Computed values

crystal  space group  case  measured  method  remark  result
cubic BAs  F-43m  (331) surface  -  r2SCAN  may be polar  surface formation energy 1.9 J m⁻²
cubic spinel V2ZnO4  -  -  -  r2SCAN  -  shear modulus μ 72 GPa; Young's modulus 191 GPa
δ′-dititanium nitride  -  -  -  r2SCAN  -  r2SCAN resistivity of a square wire of width 8 nm at 300 K, including any spin-orbit correction 50.6 micro-ohm cm; electron Drude lifetime τD at T = 300 K from r2SCAN, with spin–orbit correction if any 13.4 fs; Ziman resistivity ρe-ph at T = 77 K (r²SCAN plus SOC correction, if any) 3.97 micro-ohm cm; Drude plasma energy at the r2SCAN level, with any correction for the spin-orbit interaction 3.09 eV; relative increase in electron-phonon resistivity with temperature at 300 K in r²SCAN (spin-orbit correction included, if any) 0.418 % per K; resistivity anisotropy ρ_max/ρ_min (r2SCAN, with any spin-orbit correction) 1.30
Ca7Ge3P2  No. 65  -  -  r2SCAN  -  volume per atom 30 Å^3/atom
LiPrAs  P4/nmm  -  -  r2SCAN  -  ρ_calc 5.72 g/cc; decomposition energy ΔEd (compound minus competing phases) 1 meV/atom; D(EF) 0.37 per eV per atom
Ga2SbSe4  No. 126  -  -  AMSET without the carriers' screening of phonons (r²SCAN's bands fitted to HSE06's, with spin-orbit coupling)  -  fraction of electron scattering due to polar phonons in the pure crystal at 900 K 95 %; AMSET n-type PF_best/PF_worst at 900 K and the optimal doping for the best axis 1.7; AMSET power factor at 900 K and optimal electron doping along the most favourable axis 6.2 μW/(cm K²); AMSET n-type conductivity at 900 K for n = 10¹⁹ cm⁻³ 2 S/cm; electron drift mobility μ computed using AMSET at a carrier density of 10¹⁹ cm⁻³ and 900 K 1 cm² V⁻¹ s⁻¹
AlNa3As2  No. 72  (141) face  -  r2SCAN  -  surface formation energy 0.5 J m⁻²
BeAg2GeS4  No. 82  -  -  full matrix elements in PBEsol, on HSE06's bands  -  hole mobility calculated with full matrix elements 18 cm² V⁻¹ s⁻¹
Ni2PrB2C  No. 139  -  -  r2SCAN  -  ΔEf -0.5 eV per atom
Ti7AlN8  No. 225  (100) face  -  r2SCAN  -  surface formation energy 1.5 J m⁻²
wolframite-type magnesium tungstate  -  -  volume = 10.98 Å³/atom (diffraction)  r2SCAN  -  volume per atom 11 Å^3/atom
BaBi2Ta2O9  I4/mmm  -  -  MPB, on r²SCAN with the gap of HSE06  -  min. pitch of two adjacent waveguides operating at 450 nm 580 nm
Hf3Zr9O4  R32  -  -  r2SCAN  -  ΔEf -1.5 eV per atom
Mg4CuO5  No. 139  -  -  r2SCAN  -  volume per atom 9 Å^3/atom
Bi3CaO7  No. 62  -  -  r²SCAN+rVV10  -  magnetic moment per atom 0.0 Bohr magnetons per atom
NdGaTe2  R-3m  -  -  r²SCAN+rVV10  4f moments left out  magnetic moment per atom 0.0 Bohr magnetons per atom